DFT results

Pb$_{4}$Se$_{3}$Sn$_{2}$Te$_{3}$ (C2/m); DFT-HSE06; theoretical minimum direct band gap 0.529 eV
Na$_{3}$SiTe$_{3}$ (C2/m); DFT-PBEsol; theoretical minimum direct band gap 1.490 eV
C$_{18}$H$_{10}$Cl$_{2}$ (P$\bar{1}$), at 2 GPa; r²SCAN+D3(BJ); theoretical minimum direct band gap 1.121 eV
cadmium hexafluorozirconate (P$\bar{3}$1c), biaxially strained by -1.5% in the (0001) plane, cell otherwise fixed; DFT-HSE06; theoretical minimum direct band gap 8.134 eV
C$_{4}$H$_{8}$N$_{3}$O$_{4}$P (P1); B3PW91; theoretical minimum direct band gap 5.058 eV
CuBS2 (P21), +0.75% uniaxial strain along [001]; DD-RSH-CAM; theoretical minimum direct band gap 2.610 eV [experiment: CuBS2 (I-42d): optical gap = 3.61 eV (at an unstated temperature, by diffuse reflectance, on a powder)]
vanadium iridium germanide (VIrGe) (P$\bar{4}$2m), constrained to the TaIrGe lattice; DFT-r2SCAN (remark: doubtful: the gap is so narrow that the bands may be crossed or inverted); theoretical minimum direct band gap 0.173 eV
AlGaSSeTe (P1), (100) plane strained biaxially by -1.5%; rSCAN; theoretical minimum direct band gap 2.336 eV